Calculated properties

Within HSE, β-Li3Sb ([110], [001] shear strain component = +3.6%) is found to have a theoretical min. direct gap of 2.890 eV, a strain energy of 3.576 meV atom⁻¹ and a stress in shear of 1.843 GPa. Experimentally, Li3Sb (Fm-3m) has a smallest direct gap of 3.1 eV (film, optical).
ordered Si0.5Ge0.25Sn0.25 in R-3m was studied in GGA-PBEsol, where its volume per atom equals 24.1 Å³ per atom.
NaKRbSb in P63mc was studied in rSCAN, where its electron effective mass equals 0.15 m_e.
RbK2ScCl6 in R-3 (+1.5% uniaxial strain along [11-20]) was studied in r²SCAN, where its volume per atom equals 32.2 Å³ per atom.
Within PET-OMat-S (machine-learned potential), Nb3Si2 in P4/mbm is found to have a ΔEf of -0.65 eV atom⁻¹.
Ta3Sb in Pm-3n was studied in HSE, where its volume per atom equals 18.2 Å³ per atom. As measured, it has a volume of 18.24 Å³/atom (diffraction).
CuAuSr2As2 in P-6m2 was studied in PET-MAD-S 1.6 (machine-learned potential), where its ΔEf equals -0.99 eV atom⁻¹.
CuNiRhSc in F-43m was studied in HISS (remark: without LO-TO splitting), where its highest phonon wavenumber at q = 0 (without LO–TO splitting) equals 232 cm⁻¹.